DFT results

[PBEsol] Ge-IV: longitudinal speed of sound in a polycrystal = 4.560 km/s, transverse speed of sound in a polycrystal = 2.665 km/s, elastic Debye temperature = 319.6 K [measured: Ge (cubic, Fd-3m): longitudinal speed of sound 5.295 km/s (0 K), transverse speed of sound 3.2 km/s; Ge (diamond cubic, Fd-3m): Debye temperature 378 K (calorimetric, from low-temperature heat capacity)]
[PBEsol] Ni₄Bi₃Sb in P6̄m2, ε_[11̄00] = -1.5%, uniaxial: volume = 18.3 Å³ per atom
[PET-OMat-S (machine-learned potential)] ZrNbN₂ in P4/mmm, ε_[110] = -3%, uniaxial: lowest optical phonon at the zone centre (negative if imaginary) = -88.66 cm⁻¹
[LDA] rock-salt InN: volume = 12.4 Å³ per atom [measured: InN (P63mc): volume 15.39 Å³/atom (diffraction)]
[LDA] NiAs-type MoN: density of states within about 0.2 eV of the Fermi level = 0.481 states/eV per atom, mean Fermi velocity = 6.802 10⁵ m/s
[PBE] PbSnO₃ in Amm2: volume = 14.2 Å³ per atom [measured: PbSnO3 (Fd-3m): volume 15.39 Å³/atom (diffraction)]
[PET-OMat-S (machine-learned potential)] ordered LiCl₀.₅I₀.₅ in R3̄m: volume = 22.2 Å³ per atom
[PET-OMAD-S (machine-learned potential)] Sn3Si3C4Ge2 in Cm, +1% biaxial strain in the (001) plane: energy relative to the unstrained cell = 2.332 meV/atom, mean in-plane stress, positive in tension = 2.233 GPa